Q: What does DFT-PBEsol give for the (112̄0) face of rhombohedral intermetallic Ba₂Pt₂Al in R3̄m, #166 (6.5 Å film)?
A: The vacuum work function is 2.4 eV.

Q: What does PET-MAD-S 1.6 (machine-learned potential) give for Mg substituting for Zn in Ag4Zn in C2/m (1 in 7)?
A: The substitution energy E_sub is -0.4 eV.

Q: What does DFT-HSE06 give for a freestanding sheet of monoclinic TlGeF₂Br in P2₁/m, #11 (3 layers) (remark: doubtful: the cell may not be fully relaxed)?
A: The calculated minimum vertical band gap is 3.387 eV.

Task: estimate the DFT-r2SCAN result for tetragonal intermetallic CrAu₈ in I4/mmm, #139.
Answer: magnetization M 0.5 μB/atom

Q: What does DFT-PBEsol give for Sr2CuSi2O7 in P-421m?
A: The formation energy is -2.6 eV per atom.

Task: estimate the DFT-PBEsol result for KRb2Ag3O6 in P2/m.
Answer: bulk modulus B 49 GPa

Task: estimate the DFT-PBEsol result for tetragonal intermetallic FePt₂Ga in I4/mmm, #139.
Answer: wavenumber of the lowest-lying optical phonon at the Brillouin zone centre (negative if imaginary) 86.74 cm⁻¹

Task: estimate the DFT-PBEsol result for a neutral O vacancy defect (Vac_O) (next to 1 Nb and 1 Ta) in cubic potassium tantalum niobium oxide (K₄Ta₃NbO₁₂) in Im3̄m, #229 (40-atom cell) (remark: doubtful: the moment doesn't fit the electron count, so bands are partly filled on this k-mesh).
Answer: total spin magnetic moment of the cell 0.869 μ_B and largest atomic spin magnetic moment 0.089 μ_B

Task: estimate the DFT-PBEsol result for an In-on-Ag substitution (In_Ag) (next to 2 Ag and 11 Co) in monoclinic intermetallic Co₅NiAg₂ in Cm, #8 (1 in 6).
Answer: substitution energy E_sub -0.6 eV

Task: estimate the DFT-r2SCAN result for a neutral Hf vacancy defect (Vac_Hf) (site 1 of 5) in tetragonal intermetallic Hf₁₂ZrAl₃ in P4/mmm, #123 (32-atom cell, from the pure elements).
Answer: formation enthalpy 2.5 eV

Task: estimate the DFT-PBEsol result for monoclinic Ag₂CO₃ in P2₁/m, #11.
Answer: average volume per atom 12 A^3/atom
As measured, it has a volume of 12.57 Å³/atom (diffraction).

Task: estimate the DFT-r2SCAN result for tetragonal magnesium chromium selenide (MgCr₅Se₈) in I4̄m2, #119.
Answer: density of states N(E) averaged over approximately EF ± 0.4 eV 0.275 states/eV per atom, spin polarisation in the vicinity of the Fermi level 99.87 % and largest atomic spin magnetic moment 3.747 μ_B

Task: estimate the GAM result for the (010) face of orthorhombic iron carbide (Fe₂C) in Pbcm, #57 (9.7 Å film).
Answer: density of states N(E) averaged over approximately EF ± 0.2 eV 0.631 states/eV per atom, spin polarisation in the vicinity of the Fermi level -37.27 % and largest atomic spin magnetic moment 3.057 μ_B

Task: estimate the DFT-PBEsol result for a (101̄0)-oriented film of silver chromium oxide (Ag₂CrO₂) (about 10 Å thick, with Au for the outermost Ag).
Answer: average nearest-neighbour interatomic distance 2.038 Å, distance between the outermost atomic planes 9.250 Å and distance from a substituent to the closest unsubstituted atom of the slab 2.334 Å

Q: What does r²SCAN+D3(BJ) give for a neutral S vacancy defect (Vac_S) (site 8 of 10) in trigonal hafnium zirconium niobium sulfide (Hf₂Zr₂NbS₁₀) in P3m1, #156 (45-atom cell)?
A: The density of states N(E) averaged over approximately EF ± 0.4 eV is 0.364 states/eV per atom.

Q: What does N12 give for trigonal intermetallic Zr₃Co₈In in P3m1, #156?
A: The density of states N(E) averaged over approximately EF ± 0.4 eV is 1.354 states/eV per atom, the spin polarisation in the vicinity of the Fermi level is -29.72 % and the largest atomic spin magnetic moment is 0.820 μ_B.

Q: What does SevenNet-0 (machine-learned potential) give for orthorhombic intermetallic Ti₅MnPt₆ in Immm, #71?
A: The modulus of rigidity (Hill average) is 38.09 GPa, the Young's modulus (Voigt–Reuss–Hill average) is 107.8 GPa, the isotropic Poisson ratio (VRH) is 0.415, the longitudinal sound velocity vl (polycrystalline) is 4.502 km/s, the transverse sound velocity vt of the polycrystalline aggregate is 1.714 km/s and the Debye temperature from elastic constants is 231.5 K.

Q: What does mBJ give for pyrite-type CdSe2 in Pa-3?
A: The calculated widest DOS gap near the Fermi level EF is 1.549 eV and the calculated HOMO-LUMO gap is 1.549 eV.

Q: What does DFT (LDA) give for the (100) face of tetragonal Pb₂SeTe in I4₁/amd, #141 (12.6 Å film)?
A: The electron affinity is 3.7 eV.

Q: What does DFT-HSE06 give for the (11-20) surface of K4ZnSb2 in R-3m (5.9 Å film)?
A: The calculated minimum vertical band gap is 1.234 eV.

Q: What does DFT-r2SCAN give for the (110) face of tetragonal intermetallic Ta₃WMo₂ in P4/mmm, #123 (4.5 Å film)?
A: The density of states N(E) averaged over approximately EF ± 0.2 eV is 1.139 states/eV per atom.

Q: What does DFT-r2SCAN give for a neutral Se-on-Sn antisite (next to 5 S and 1 Se) in W2Sn2S7Se in Cm (36-atom cell)?
A: The mean outward NN displacement Δr around the defect is -0.039 Å and the largest displacement magnitude among host-lattice atoms is 0.192 Å.

Task: estimate the DFT-PBEsol result for the (101) surface of MnRh5In4 in P4/mmm (6.2 Å film).
Answer: magnetization M 0.4 μB/atom

Task: estimate the r²SCAN+SOC result for an Ag-on-Si substitution (Ag_Si) in tetragonal FeSi₂ (1 in 16) (remark: doubtful: it includes the strain energy of another functional's geometry).
Answer: substitution energy E_sub 1.6 eV